Compound & Symmetry & Case & measured & Method & Result \\
\hline
TiFe & Pm-3m, #221 & +1.2% biaxial strain in the (001) plane & - & PBE & density of states within about 0.2 eV of the Fermi level 0.300 states/eV per atom; mean Fermi velocity 4.387 10⁵ m/s; energy relative to the unstrained cell 5.022 meV/atom; mean in-plane stress, positive in tension 5.068 GPa \\
ZrTaWN$_{3}$ & P3m1, #156 & at 20 GPa & - & r2SCAN & change in volume -5.337 % \\
ZrRuNiSi$_{2}$ & I-4m2, #119 & - & - & MACE-MPA-0 (machine-learned potential) & elastic constant C44 88.42 GPa; Poisson's ratio (Hill average) 0.314; longitudinal speed of sound in a polycrystal 6.660 km/s; transverse speed of sound in a polycrystal 3.468 km/s; elastic Debye temperature 471.3 K \\
CZTS & I-4, #82 & -0.8% biaxial strain in the (001) plane & unstrained Cu2ZnSnS4 (I-4): volume = 20.02 Å³/atom (293 K, diffraction) & r2SCAN & volume 19.7 Å³/atom \\
iron(II) sulfide & P4/nmm, #129 & +0.8% biaxial strain in the (001) plane & - & LDA & density of states within about 0.2 eV of the Fermi level 0.544 states/eV per atom; mean Fermi velocity 2.968 10⁵ m/s; energy relative to the unstrained cell 1.322 meV/atom; mean in-plane stress, positive in tension 1.802 GPa \\
InGaSeTe & P3m1, #156 & - & - & PET-OMAD-S+D3(BJ) (machine-learned potential) & volume 27.5 Å³/atom \\
cubic indium phosphide & F-43m, #216 & - & band gap = 1.35 eV (cubic (-43m)) & GW (G0W0@LDA) & calculated smallest direct gap 1.274 eV \\
Sc8AlBN10 & R-3m & - & - & PET-OMAD-S (machine-learned potential) & energy of formation -1.64 eV/atom \\
InAg$_{7}$O$_{4}$ & C2/m, #12 & +1.5% biaxial strain in the (001) plane & - & PET-OMAD-S (machine-learned potential) & volume 17.4 Å³/atom \\
Ti$_{3}$MoSe$_{4}$Te$_{4}$ & P3m1, #156 & - & - & RPBE & density of states within about 0.4 eV of the Fermi level 0.532 states/eV per atom \\
rhombohedral antimony & R-3m, #166 & -1.2% biaxial strain in the (0001) plane & - & r2SCAN & energy relative to the unstrained cell 2.870 meV/atom; mean in-plane stress, positive in tension -1.157 GPa \\
LuGaO$_{3}$ & P6$_{3}$/mmc, #194 & -2.4% biaxial strain in the (11-20) plane, other dimensions held & - & PBE & mean distance to the nearest neighbour 1.966 Å; shortest distance from Lu to its first shell of neighbours 2.188 Å; longest distance from Lu to its first shell of neighbours 2.202 Å \\